- MgSc<sub>3</sub>B<sub>8</sub> in P6/mmm, hexagonal: DFT (PBEsol) elastic constant C44 156.8 GPa, highest zone-centre vibration of the computed cell 769.6 cm⁻¹, energy of mixing from MgB2 and ScB2 in the P6/mmm structure 6.420 meV/atom, Poisson's ratio (Hill average) 0.134, longitudinal speed of sound in a polycrystal 11.12 km/s, transverse speed of sound in a polycrystal 7.228 km/s
- ZnTe, ε<sub>biax</sub> = +1% in the (111) plane: RPBE volume 31 Å³ per atom [lab value: unstrained ZnTe (F-43m): volume = 28.22 Å³/atom (diffraction)]
- Y<sub>2</sub>InCu<sub>3</sub>O<sub>6</sub> in C2/m, monoclinic: DFT (LDA) (remark: doubtful: it includes the strain energy of another functional's geometry) formation energy -2.2 eV per atom
- InBP<sub>2</sub> in R3m, rhombohedral: DFT (PBEsol) formation energy 0.1 eV per atom
- L12 Pt<sub>3</sub>Sn, at p = 9 GPa: DFT (PBEsol) volume 16 Å³ per atom [lab value: Pt3Sn (Pm-3m) at ambient pressure: volume = 16.00 Å³/atom (diffraction)]
- wurtzite ZnS in P6<sub>3</sub>mc, hexagonal, at p = 10 GPa: HSE06@PBE calculated band gap 4.0 eV [lab value: ZnS (2H, P63mc) at ambient pressure: band gap = 3.91 eV (2 K, gap at Gamma)]
- Ca<sub>2</sub>PCl in R-3m, rhombohedral: HSE06@PBE calculated smallest direct gap 2.605 eV
- hcp Hf, at p = 4 GPa: revPBE (remark: without LO-TO splitting) highest zone-center phonon frequency 114 cm⁻¹
- TiSb<sub>2</sub> in I4/mcm, tetragonal: DFT (r2SCAN) (remark: doubtful) density of states within about 0.2 eV of the Fermi level 0.226 states/eV per atom
- YAgO<sub>2</sub> in P6<sub>3</sub>/mmc, hexagonal: GW (G₀W₀@PBE) calculated smallest direct gap 4.289 eV
- Ga<sub>4</sub>PAsSb<sub>2</sub> in I-42m, tetragonal: DFT (PBEsol) (remark: without LO-TO splitting) highest zone-center phonon frequency 322 cm⁻¹
- NbC in P-6m2, hexagonal: PET-OMAD-S (machine-learned potential) elastic constant C44 68.18 GPa, Poisson's ratio (Hill average) 0.313, longitudinal speed of sound in a polycrystal 7.302 km/s, transverse speed of sound in a polycrystal 3.811 km/s, elastic Debye temperature 565.3 K [lab value: NbC (Fm-3m): Debye temperature = 742 K (from elastic constants, per gram-atom of alloy); NbC (cubic, Fm-3m): Poisson's ratio = 0.22 (293 K)]
- InP<sub>3</sub> in R-3m, rhombohedral: DFT (r2SCAN) density of states within about 0.2 eV of the Fermi level 0.101 states/eV per atom
- BAl<sub>2</sub>P<sub>2</sub>As in I-4m2, tetragonal: DFT (PBEsol) density 3.104 g/cm³, mean distance to the nearest neighbour 2.230 Å, lattice constant a 3.642 Å, lattice constant c 16.26 Å, mean distance from the B site to its 4 nearest neighbours 2.106 Å
- ordered ZnS<sub>0.5</sub>Te<sub>0.5</sub> in P3m1, trigonal, at p = 2 GPa: DFT (PBEsol) lowest optical phonon at the zone centre (negative if imaginary) 47.13 cm⁻¹, mean lattice thermal conductivity at 300 K 10.00 W/(m K), lattice thermal conductivity across the c axis at 300 K 11.05 W/(m K), mean lattice thermal conductivity at 300 K with a single isotope of each element 10.42 W/(m K)
- LuHf<sub>2</sub>B<sub>6</sub> in R-3m, rhombohedral: PET-OMAD-S (machine-learned potential) volume 10 Å³ per atom
- B<sub>2</sub>NP in Cm, monoclinic, +1.5% strain along the [010] axis, no transverse cell relaxation: PBE+D3(BJ) calculated band gap 0.0 eV
- T2-MgAl2C2 in P-3m1, +1.6% biaxial strain in the (11-20) plane, other dimensions held: SCAN mean electron effective mass 0.36 electron masses
- rock-salt HfN in Fm-3m, cubic, ε<sub>biax</sub> = +3% in the (001) plane: DFT (PBEsol) resistivity times mean free path, ρλ (in the basal plane) 6.971 10⁻¹⁶ Ω m², resistivity times mean free path, ρλ (along c) 6.430 10⁻¹⁶ Ω m², energy relative to the unstrained cell 39.37 meV/atom, mean in-plane stress, positive in tension 17.30 GPa
- zinc-blende AlP: DFT (PBE) volume 21 Å³ per atom
- ZrNbCN in P3m1, trigonal: DFT (PBEsol) elastic Debye temperature 674.4 K
- GeSSe in P3m1, trigonal: DFT (LDA) (remark: without LO-TO splitting) highest zone-center phonon frequency 353 cm⁻¹
- Ni<sub>3</sub>O in P6<sub>3</sub>22, hexagonal: DFT (PBE) (remark: doubtful) volume 11 Å³ per atom
- α-NiS in P6<sub>3</sub>/mmc, hexagonal, -2.4% strain along the [1-100] axis, no transverse cell relaxation: DFT (LDA) (remark: doubtful) mean Fermi velocity 3.558 10⁵ m/s
- NiAs-type SnCu in P63/mmc: vdW-DF-cx volume 19 Å³ per atom [lab value: volume = 19.33 Å³/atom (diffraction)]
- otavite (CdCO<sub>3</sub>) in R-3c, rhombohedral: PBE0@PBE calculated smallest direct gap 6.311 eV
- B2 MgAg in Pm-3m, cubic, (001) biaxial strain, ε<sub>∥</sub> = +4.5%, ε<sub>⊥</sub> = 0: EAM (force field) energy relative to the unstrained cell 32.08 meV/atom, mean in-plane stress, positive in tension 5.112 GPa
- LiBSiO<sub>4</sub> in I-4, tetragonal, (001) biaxial strain, ε<sub>∥</sub> = +1.6%, ε<sub>⊥</sub> = 0: DFT (PBEsol) mean distance to the nearest neighbour 1.585 Å, shortest distance from Li to its first shell of neighbours 2.064 Å, longest distance from Li to its first shell of neighbours 2.064 Å
- ordered Sc<sub>0.5</sub>Al<sub>0.5</sub>N in P3m1, trigonal, ε<sub>biax</sub> = +0.8% in the (0001) plane: SevenNet-l3i5 (machine-learned potential) volume 13 Å³ per atom
- Ga<sub>2</sub>AlAs<sub>3</sub> in I-4m2, tetragonal: RPBE+D3 mean electron effective mass 0.07 electron masses
- SnCdSe<sub>2</sub> in R-3m, rhombohedral: PET-OMAD-S (machine-learned potential) shear modulus (Hill average) 22.77 GPa, Young's modulus (Hill average) 60.57 GPa, elastic constant C11 90.07 GPa, elastic constant C12 43.23 GPa, elastic constant C13 47.90 GPa, elastic constant C33 77.62 GPa
- ordered Sc<sub>0.5</sub>In<sub>0.5</sub>N in I-42d, tetragonal: PET-OMAD-S (machine-learned potential) formation energy -0.9 eV per atom